{"compound": "rutile SnO2", "space_group": "P42/mnm", "method": "GW (G0W0 from r2SCAN)", "calculated lowest direct bandgap [eV]": 2.941, "lab value": "band gap 3.59 eV"}
{"compound": "rhombohedral In₂Al₃As₄Bi", "space_group": "R3m, rhombohedral", "method": "TASK", "reciprocal of the direction-averaged inverse hole effective mass [m₀]": 0.193}
{"compound": "α-GeTe", "system": "-0.5% uniaxial strain along [1-100]", "method": "GGA-PBEsol", "lowest zone-center optical phonon frequency (negative if imaginary) [cm⁻¹]": 75.25}
{"compound": "orthorhombic Hf₂N", "space_group": "Pnnm, orthorhombic", "method": "SevenNet-0 (machine-learned potential)", "lowest zone-center optical phonon frequency (negative if imaginary) [cm⁻¹]": 68.68}
{"compound": "tetragonal BaCa₃H₄N₄", "space_group": "I4mm, tetragonal", "method": "r2SCAN meta-GGA", "electron effective mass [m₀]": 0.35}
{"compound": "orthorhombic Mg₅S₃SeTe", "space_group": "Imm2, orthorhombic", "system": "+4.5% shear strain between [100] and [010]", "method": "CAM-B3LYP", "calculated lowest direct bandgap [eV]": 5.593, "strain energy [meV/atom]": 2.228, "τ_shear [GPa]": 0.630}
{"compound": "rhombohedral RbHS", "space_group": "R3m, rhombohedral", "system": "at 3 GPa", "method": "r2SCAN+D3(BJ)", "enthalpy with the Cmcm phase taken as zero [meV/atom]": 14.62}
{"compound": "monoclinic Ga₄Sn₃GeSe₄", "space_group": "Cm, monoclinic", "method": "rVV10", "average distance between Ge and its 4 nearest neighbours [Å]": 2.585, "average distance between Sn and its 4 nearest neighbours [Å]": 2.695}
{"compound": "Rb4ZnAs2", "space_group": "R-3m", "method": "PET-MAD-S 1.6 (machine-learned potential)", "remark": "without LO-TO splitting", "ω_max(Γ) [cm⁻¹]": 331}
{"compound": "orthorhombic Rb₂Au₂Se₃S", "space_group": "Amm2, orthorhombic", "method": "r2SCAN+rVV10", "remark": "doubtful: it includes the strain energy of another functional's geometry", "ΔEf [eV per atom]": -0.71}
{"compound": "rhombohedral Pb₈S₃Se₄Te", "space_group": "R3m, rhombohedral", "method": "r2SCAN meta-GGA", "ΔEf [eV per atom]": -0.66}
{"compound": "Sr2Cr3As2O2", "space_group": "I-4m2", "method": "HSE06 hybrid DFT", "magnetic moment [Bohr magnetons per atom]": 0.36}